Calculated properties

- inverse Heusler CoFe2Ge: DFT-r2SCAN largest atomic moment 2.84 μB, magnetisation 1.49 T, size of the spin polarisation at Fermi level 40 %, lead of parallel spins over the best other order 100 meV per magnetic atom; vs lab value: saturation moment per atom 1.25 μB (polycrystal, 5 K, SQUID magnetometry at 5 T)
- RuFe2Cl6 in C2/m: r2SCAN+rVV10 volume 20.5 Å³ per atom